(001) tetragonal GeSiO<sub>4</sub> surface (space group P-42<sub>1</sub>m), 16.7 Å slab / HSE06@PBE / electron affinity: 4.87 eV
rhombohedral PbAs<sub>2</sub>Se<sub>2</sub>Te<sub>2</sub> (space group R-3m) / rVV10 / volume: 28.5 Å³ per atom
rock-salt InAs (space group Fm-3m) / PW91 / calculated band gap: 0.00 eV [experimental value: InAs (F-43m): band gap = 0.35 eV (bulk)]
(110) zinc-blende HgTe surface, 13.8 Å slab / DFT-PBEsol / ionization potential: 4.84 eV [experimental value: HgTe (F-43m): ionisation energy = 5.5 eV (photoelectric threshold)]
RbMo3Te3 (space group P63/m) / DFT-PBE (remark: doubtful: it includes the strain energy of another functional's geometry) / energy of formation: -0.48 eV per atom
monoclinic HfNbS<sub>4</sub> (space group P2/m), Sb incorporated on the Nb sublattice, 1 in every 4 substituted / SevenNet-0 (machine-learned potential) (remark: doubtful: it includes the strain energy of another functional's geometry) / substitution energy: 2.02 eV
W3Mo (space group Immm) / DFT (r2SCAN) / calculated band gap: 0.00 eV
(001) α-cristobalite SiO<sub>2</sub> surface (space group P4<sub>1</sub>2<sub>1</sub>2), 5.3 Å slab / hybrid DFT (HSE06) / ionization potential: 9.15 eV [experimental value: SiO2 (amorphous): ionisation energy = 9.4 eV]
2H-PbI<sub>2</sub> (space group P-3m1), sheet, 3 monolayers / PBE+D3(BJ) / mean electron mass: 0.25 electron masses
(100) tetragonal BaCdPF surface (space group P4/nmm), 4.3 Å slab / DFT-PBEsol / electron affinity: 2.82 eV
(11-20) rhombohedral GeSnPCl surface (space group R3m), 5.9 Å slab / DFT-PBEsol / electron affinity: 4.50 eV
(001) pyrite IrTe<sub>2</sub> surface, 13.1 Å slab / vdW-DF-cx / density of states within about 0.2 eV of the Fermi level: 0.460 states/eV per atom
(0001) phenacite-type Ge<sub>3</sub>N<sub>4</sub> surface, 7.7 Å slab / PBE0@PBE / electron affinity: 4.36 eV
(100) tetragonal RuCuAl<sub>4</sub> surface (space group P4/nmm), 8.3 Å slab / DFT-PBE / density of states within about 0.2 eV of the Fermi level: 0.398 states/eV per atom
trigonal Sn<sub>2</sub>Ge<sub>3</sub>Si<sub>3</sub> (space group P3m1), Mn incorporated on the Si sublattice (site 3 of 3), 1 in every 12 substituted / rSCAN (remark: doubtful: the moment doesn't fit the electron count, so bands are partly filled on this k-mesh) / net spin moment of the cell: 3.444 μB / largest spin moment on one atom: 3.612 μB
anatase HfO<sub>2</sub> / MACE-MPA-0+D3(BJ) (machine-learned potential) / volume: 14.1 Å³ per atom [experimental value: HfO2 (P21/c): volume = 11.53 Å³/atom (diffraction)]
rhombohedral TlBiS<sub>2</sub> (space group R-3m) / AM05 / calculated band gap: 0.45 eV [experimental value: band gap = 0.4 eV]
monoclinic Mo<sub>2</sub>SSe<sub>3</sub> (space group P2/m), sheet, 2 monolayers / vdW-DF-cx / electron affinity: 4.36 eV
rhombohedral In<sub>2</sub>GaAlO<sub>6</sub> (space group R3), neutral In vacancy (site 1 of 2), 40-atom supercell, referenced to the pure elements / MACE-MPA-0 (machine-learned potential) / defect formation energy: 6.61 eV
hexagonal ZrNbN<sub>2</sub> (space group P-6m2) / PET-MAD-S 1.6 (machine-learned potential) / volume: 11.3 Å³ per atom
(001) monoclinic CoNiAl<sub>2</sub> surface (space group P2<sub>1</sub>), 9.1 Å slab / DFT (r2SCAN) / mean distance to the nearest neighbour: 2.359 Å / distance between the film's outermost nuclei: 8.274 Å / shortest distance between two atoms: 2.323 Å
rhombohedral Sn<sub>3</sub>Se<sub>5</sub>S (space group R3), sheet, 2 monolayers / r2SCAN+D3(BJ) (remark: doubtful) / electron affinity: 5.35 eV
orthorhombic GaTeCl (space group Pnnm), neutral H at an interstitial site, 24-atom supercell, referenced to the pure elements / revPBE+D3(BJ) (remark: doubtful: it includes the strain energy of another functional's geometry) / defect formation energy: 1.76 eV
orthorhombic Na₄SeSO₈ (space group F222) / MACE-MPA-0 (machine-learned potential) / bulk modulus: 38 GPa